First-principles data

Compound, Space group, Case, Theory, Remark, Result, experimental value
CuLi₂ClBr₂, P3m1, -, GGA-PBE, -, electron band mass 0.34 m_0, -
Au, Fm-3m, -, RPBE, -, electronic density of states near the Fermi level (within about 0.2 eV) 0.291 states/eV per atom; avg. Fermi velocity v_F 13.54 10⁵ m/s, -
scandium aluminate (ScAlO₃), Cm, -1.2% uniaxial deformation along [001], SevenNet-l3i5 (machine-learned potential), -, strain energy per atom 0.736 meV per atom; uniaxial tensile stress (negative in compression) -1.692 GPa, -
MnNbSi₂ (manganese niobium silicide), P2₁, -0.8% uniaxial deformation along [010], MACE-MPA-0 (machine-learned potential), -, atomic volume 14.3 Å^3/atom, -
hexagonal-diamond Ge, P63/mmc, +2% uniaxial strain along [11-20], GGA-PBE, -, unit cell dimension a 4.064 angstrom; lattice parameter c 6.674 angstrom; calculated density 4.995 g/cm^3; average distance from each atom to its closest neighbor 2.492 angstrom; shortest Ge–X distance (X in the first shell) 2.492 angstrom; longest Ge–neighbour distance in the first coordination sphere 2.507 angstrom, "Ge (P63/mmc): a = 3.986, c = 6.577 Å (nanostructure, synchrotron X-ray diffraction); unstrained Ge (diamond, Fd-3m): density = 5.35 g/cm³ (293 K)"
Nb₃Ta₂C₂N₃, Amm2, (001)-plane biaxial strain: +2%, PET-MAD-S 1.6 (machine-learned potential), -, strain energy per atom 17.35 meV per atom; half-trace of the in-plane stress tensor (compression negative) 12.12 GPa, -
NbW2MoS8, Pmm2, +2% biaxial strain in the (010) plane, GFN1-xTB (tight binding), -, atomic volume 17.5 Å^3/atom, -
Au₂In₆Sn intermetallic, P3̄m1, "33% unlike-species pairs, P3m1 ordering", LAK, doubtful: it includes the strain energy of another functional's geometry, relative energy taking the P3̄m1 atomic ordering with 33% unlike-species pairs as zero 1.237 meV per atom, -
CsTlOs4O12, I-4m2, -, SevenNet-0 (machine-learned potential), doubtful, enthalpy of formation -1.13 eV atom⁻¹, -
CuGaW2O8, P2, -1.5% biaxial strain in the (001) plane, GGA-PBEsol, -, atomic volume 10.4 Å^3/atom, -
BiScSb₂Se₂Te₄, -, "2D slab, uniaxial Δa/a_0 = +1.5%, with a the shortest lattice vector", GGA-PBE, -, lateral strain ε_lat (in-plane) -0.344 %, -
half-Heusler ZrNiGe, F-43m, -, GGA-PBEsol, -, elastic modulus C44 85.53 GPa, -